Calculated properties

EAM (force field) gives Pt3Pd2 (#164) (remark: without LO-TO splitting) a maximum zone-center phonon frequency (no LO-TO splitting) of 187 cm⁻¹.

PET-OMat-S (machine-learned potential) predicts that Pb2SeTe (P4/nmm) (+2.4% biaxial strain in the (001) plane, other dimensions held) (remark: without LO-TO splitting) has a maximum zone-center phonon frequency (no LO-TO splitting) of 122 cm⁻¹.

HSE06 predicts that LuInSe2 (#160) ((0001) in-plane biaxial strain of +1%) (remark: without LO-TO splitting) has a maximum zone-center phonon frequency (no LO-TO splitting) of 164 cm⁻¹.

PBEsol gives ScAgS2 (#113) (remark: without LO-TO splitting) a maximum zone-center phonon frequency (no LO-TO splitting) of 312 cm⁻¹.

HSE06 predicts that Co2NiAl3 (P4/mmm) (remark: without LO-TO splitting) has a maximum zone-center phonon frequency (no LO-TO splitting) of 428 cm⁻¹.

PBEsol gives Al2BAs3 (I-4m2) (-0.75% biaxial strain in the (001) plane) (remark: without LO-TO splitting) a maximum zone-center phonon frequency (no LO-TO splitting) of 585 cm⁻¹.

HSE06 gives Y4RuCo (#97) (remark: without LO-TO splitting) a maximum zone-center phonon frequency (no LO-TO splitting) of 186 cm⁻¹.

HSE06 predicts that Y2RhSi (Amm2) (remark: without LO-TO splitting) has a maximum zone-center phonon frequency (no LO-TO splitting) of 313 cm⁻¹.

PBEsol gives B19 VPt (#51) (-0.8% uniaxial deformation along [010]) (remark: without LO-TO splitting) a maximum zone-center phonon frequency (no LO-TO splitting) of 265 cm⁻¹.

PBEsol predicts that Cu2Co2PtNi (#123) (remark: without LO-TO splitting) has a maximum zone-center phonon frequency (no LO-TO splitting) of 280 cm⁻¹.

MACE-MPA-0 (machine-learned potential) predicts that Sr2Y2LiAgSe6 (#38) (remark: without LO-TO splitting) has a maximum zone-center phonon frequency (no LO-TO splitting) of 376 cm⁻¹.

PBEsol gives orthorhombic LaScO3 (#62) (-1.2% uniaxial deformation along [010]) (remark: without LO-TO splitting) a maximum zone-center phonon frequency (no LO-TO splitting) of 666 cm⁻¹.

MACE-MPA-0 (machine-learned potential) gives Sr2RuAlO6 (Fm-3m) (+1.5% biaxial strain in the (001) plane, other dimensions held) (remark: not the ground state; without LO-TO splitting) a maximum zone-center phonon frequency (no LO-TO splitting) of 702 cm⁻¹.

PBEsol gives InCu2Sn4 (#166) (remark: without LO-TO splitting) a maximum zone-center phonon frequency (no LO-TO splitting) of 153 cm⁻¹.

LDA predicts that CrSi2 (I4/mmm) (remark: without LO-TO splitting) has a maximum zone-center phonon frequency (no LO-TO splitting) of 501 cm⁻¹. Measurements on CrSi2 (P6422) find a highest zone-centre phonon of 456 cm⁻¹ (single crystal, 295 K, circularly polarised Raman).

PBEsol gives NbNi4Ga (#12) (+2% biaxial strain parallel to (010), zero out-of-plane strain) (remark: without LO-TO splitting) a maximum zone-center phonon frequency (no LO-TO splitting) of 282 cm⁻¹.

CHGNet 0.3.0 (machine-learned potential) predicts that LiRuF6 (P312) (+2% biaxial strain in the (11-20) plane) (remark: without LO-TO splitting) has a maximum zone-center phonon frequency (no LO-TO splitting) of 591 cm⁻¹.

GFN1-xTB (tight binding) predicts that GeSn2 (#156) (remark: without LO-TO splitting) has a maximum zone-center phonon frequency (no LO-TO splitting) of 232 cm⁻¹.

HSE06 gives Zr2Te (#164) (remark: without LO-TO splitting) a maximum zone-center phonon frequency (no LO-TO splitting) of 250 cm⁻¹.

r²SCAN gives Be4CdTe5 (#119) (ε = +1.6% along [001], all other strain components zero) (remark: without LO-TO splitting) a maximum zone-center phonon frequency (no LO-TO splitting) of 505 cm⁻¹.

PBEsol predicts that In5SnSb3Te (#1) (-3.6% uniaxial deformation along [010]) (remark: without LO-TO splitting) has a maximum zone-center phonon frequency (no LO-TO splitting) of 190 cm⁻¹.

vdW-DF2 predicts that L12 Pd3Sn (remark: without LO-TO splitting) has a maximum zone-center phonon frequency (no LO-TO splitting) of 158 cm⁻¹.

optB88-vdW gives BaCa2SeO6 (#148) ((0001) in-plane biaxial strain of +2%) (remark: without LO-TO splitting) a maximum zone-center phonon frequency (no LO-TO splitting) of 575 cm⁻¹.

r²SCAN gives ordered Ga0.5Al0.5N (#166) (remark: without LO-TO splitting) a maximum zone-center phonon frequency (no LO-TO splitting) of 716 cm⁻¹.